crystal & symmetry & method & remark & result & experiment \\
\hline
CuMnO$_{2}$ & C2/m & LAK & - & elastic stiffness coefficient c$_{33}$ 369 GPa; elastic stiffness coefficient c$_{44}$ 32.4 GPa; elastic stiffness coefficient c$_{66}$ 45.7 GPa & - \\
portlandite (calcium dihydroxide) & - & r2SCAN meta-GGA & - & ΔE$_{f}$ -2.01 eV/atom & formation enthalpy -986.1 kJ/mol (298.15 K, assessed experimental reference value) \\
double perovskite barium zinc tungstate & - & r2SCAN+rVV10 & - & calculated E$_{gap}$ 3.39 eV & - \\
potassium triniobate & Cmcm & r2SCANh & - & highest zone-centre mode frequency (LO/TO splitting included) 1021 cm⁻¹ & - \\
zircon-type lutetium(III) phosphate & - & vdW-DF3-opt2 & - & elastic stiffness coefficient c$_{33}$ 378 GPa; elastic stiffness coefficient c$_{44}$ 82.1 GPa; elastic stiffness coefficient c$_{66}$ 22.6 GPa & C33 382 GPa (Brillouin scattering), C44 84.6 GPa (Brillouin scattering), C66 21.7 GPa (Brillouin scattering) \\
rutile-type nickelous fluoride & - & r2SCAN0 & - & elastic stiffness coefficient c$_{33}$ 235 GPa; elastic stiffness coefficient c$_{44}$ 48.4 GPa; elastic stiffness coefficient c$_{66}$ 109 GPa & C33 220.8 GPa (300 K, ultrasonic pulse superposition), C44 46.5 GPa (300 K, ultrasonic pulse superposition), C66 99.4 GPa (300 K, ultrasonic pulse superposition) \\
NaMnF3 & Pnma & revTPSS & - & cell parameter a 5.785 Å; b lattice parameter 8.020 Å; c 5.555 Å & a = 5.747, b = 8.004, c = 5.548 Å (diffraction, on the paper's own axes) \\
Y$_{3}$Sc$_{2}$Al$_{3}$O$_{12}$ garnet & - & PBE0 & - & volume per atom 11.7 Å³/atom & volume 11.55 Å³/atom (diffraction) \\
dicobalt boride & I4/mcm & rVV10 & - & volume per atom 8.8 Å³/atom & volume 8.85 Å³/atom (diffraction) \\
CePt & Cmcm & MACE-MPA-0 (a learned potential that was trained on PBE), at its own relaxed structure and not DFT's & - & volume per atom 23.6 Å³/atom & volume 23.78 Å³/atom (diffraction) \\
zirconium trisulphide & P2$_{1}$/m & optB86b-vdW & without LO-TO splitting & highest phonon wavenumber at q = 0 (without LO–TO splitting) 506 cm⁻¹ & highest zone-centre phonon 525 cm⁻¹ (Raman) \\
RbCuZrSe$_{3}$ & Cmcm & HSEsol & - & calculated E$_{gap}$ 0.94 eV & band gap 0.95 eV (diffuse reflectance) \\
anatase (titanium(IV) oxide) & - & rev-vdW-DF2 & without LO-TO splitting & highest phonon wavenumber at q = 0 (without LO–TO splitting) 611 cm⁻¹ & highest zone-centre phonon 639 cm⁻¹ (anatase, powder, Raman) \\
spinel mercury thiochromite & - & r2SCAN meta-GGA & - & ΔE$_{f}$ -0.86 eV/atom & - \\
cubic perovskite TlMnCl3 & Pm-3m & r2SCAN+U+rVV10 & - & elastic stiffness coefficient c$_{33}$ 74.3 GPa; elastic stiffness coefficient c$_{44}$ 18.0 GPa; elastic stiffness coefficient c$_{66}$ 18.0 GPa & - \\
CaC2-type LuC2 & I4/mmm & DFT (PBEsol) & - & cell parameter a 3.511 Å; c 5.993 Å & a = 3.563, c = 5.964 Å (CaC2 type, 297 K, neutron diffraction) \\
α-VIr & - & B3LYP & in its own antiferromagnetic order & net magnetization 0.00 μ_B/atom & - \\
cerussite (lead(II) carbonate) & Pnma & r2SCAN meta-GGA & - & volume per atom 13.5 Å³/atom & volume 13.54 Å³/atom (diffraction) \\
beta-gallium monosulfide & P6$_{3}$/mmc & rev-vdW-DF2 & - & ΔE$_{f}$ -0.68 eV/atom & formation enthalpy -46.4 kcal/mol (298 K, combustion calorimetry) \\
H3PO4 & P21/c & MS2 & - & cell parameter a 5.892 Å; b lattice parameter 4.825 Å; c 12.057 Å; lattice parameter β 96.77 deg & - \\
half-Heusler ZrCoSb & - & r2SCANh & - & G (polycrystalline average) 90.5 GPa; polycrystalline elastic modulus E 226 GPa; orientation-averaged Poisson's ratio 0.252; elastic stiffness coefficient c$_{11}$ 307 GPa; elastic stiffness coefficient c$_{12}$ 74.5 GPa; elastic stiffness coefficient c$_{13}$ 74.5 GPa & Young's modulus 201 GPa \\
GdAgGe & P-62m & DFT (PBE) & in its own antiferromagnetic order & net magnetization 0.00 μ_B/atom & - \\
yttrium iron garnet & Ia-3d & DFT (PBE) & - & cell parameter a 12.416 Å & a = 12.345 Å (garnet, X-ray diffraction) \\
Sc3CrO6 & R-3 & B3LYP & - & highest zone-centre mode frequency (LO/TO splitting included) 733 cm⁻¹ & - \\
LaNi$_{12}$B$_{6}$ & Cmc2$_{1}$ & vdW-DF-cx & - & ΔE$_{f}$ -0.43 eV/atom & - \\
rock-salt EuS & Fm-3m & optB88-vdW & - & bulk modulus K 57 GPa & bulk modulus 61 GPa (high-pressure compression) \\
Heusler Ni$_{2}$HfGa & - & HSE06 hybrid DFT & - & volume per atom 13.8 Å³/atom & volume 13.81 Å³/atom (diffraction) \\
8H hexagonal perovskite LiBa$_{4}$Ta$_{3}$O$_{12}$ & - & DFT (PBE) & - & ΔE$_{f}$ -2.97 eV/atom & - \\
cubic barium zirconium oxide & - & optB86b-vdW & - & bulk modulus K 159 GPa & - \\
alpha-molybdic anhydride & Pnma & B3LYP & it relaxed far from the starting structure & calculated E$_{gap}$ 3.75 eV & band gap 2.9 eV \\
NH4Cl & P-43m & HSEsol & - & bulk modulus K 28 GPa & NH4Cl (solid, Pm-3m): bulk modulus 17.8 GPa (298 K, adiabatic) \\
chalcopyrite cadmium tin diarsenide & - & DFT (PBEsol) & - & speed of sound for longitudinal waves 3.92 km/s; transverse sound velocity 2.07 km/s; T$_{D}$ 225 K & transverse speed of sound 2.06 km/s, Debye temperature 223 K (from elastic constants) \\